## triclinic MgGaAlSe<sub>3</sub>Te (P1, #1)
LDA results
remark: doubtful: it includes the strain energy of another functional's geometry
formation energy: -0.74 eV/atom

## triclinic Ca<sub>2</sub>MgMoO<sub>6</sub> (P-1, #2), on the lattice of Sr2MgMoO6
PBE0 results
computed smallest direct gap: 4.376 eV
median of the energy distribution of optical transitions: 9.438 eV

## triclinic C<sub>5</sub>H<sub>4</sub>N<sub>2</sub>O<sub>3</sub>S<sub>2</sub> (P-1, #2), at 4 GPa
HSE06+D3 results
volume: 9.5 Å^3/atom
experiment: C5H4N2O3S2 (P-1) at ambient pressure: volume = 11.38 Å³/atom (293 K, diffraction)

## orthorhombic AgPS<sub>3</sub> (Immm, #71)
PBEsol results
remark: doubtful: it relaxed to a cell whose proportions differ from the given one's by over 8%
volume: 23.3 Å^3/atom
experiment: AgPS3 (C2/m): volume = 21.13 Å³/atom (diffraction)

## B-Ta<sub>2</sub>O<sub>5</sub>, +2.25% uniaxial strain along [100], other dimensions held
evGW0@r2SCAN results
computed bandgap: 4.69 eV
experiment: unstrained Ta2O5 (Amm2): band gap = 4.0 eV (powder, diffuse reflectance)

## Sb4GaN4As (I-4m2)
PET-MAD-S 1.6 (machine-learned potential) results
frequency of the lowest Γ-point optical mode (negative values denote imaginary frequencies): -66.74 cm⁻¹

## orthorhombic AgSbTe (Pnma, #62)
PBEsol results
frequency of the lowest Γ-point optical mode (negative values denote imaginary frequencies): 16.39 cm⁻¹

## As2S2Se (R3m), +1% biaxial strain in the (0001) plane, other dimensions held
LAK results
effective mass of electrons: 0.19 m_0

## orthorhombic KCu<sub>2</sub>AsO<sub>4</sub> (I222, #23)
HSE12s results
computed bandgap: 1.85 eV

## monoclinic MoSn<sub>2</sub>S<sub>2</sub>Se<sub>4</sub> (C2/m, #12)
v2-sregTM results
net magnetic moment μ: 0.20 μB per atom

## Zr3Co8In (P3m1), no spin
MS0 results
electronic DOS in a window of about ±0.4 eV centered on the Fermi energy: 1.172 states/eV per atom

## trigonal Hf<sub>4</sub>SnS<sub>7</sub>Se<sub>3</sub> (P3m1, #156)
rev-vdW-DF2 results
volume: 23.1 Å^3/atom

## C8H9N3O2Se2 (P-1)
LDA results
remark: doubtful: it includes the strain energy of another functional's geometry
formation energy: -0.09 eV/atom

## CeNF (R-3m), +5.4% shear strain between [1-100] and [0001]
revM06 results
computed bandgap: 4.26 eV

## trigonal SrZn<sub>5</sub>P<sub>4</sub> (P-3m1, #164)
HSE06 results
remark: doubtful
computed smallest direct gap: 1.432 eV

## triclinic C<sub>9</sub>H<sub>7</sub>N<sub>5</sub> (P-1, #2), at 4.5 GPa
GW (G0W0 from r2SCAN) results
computed smallest direct gap: 5.707 eV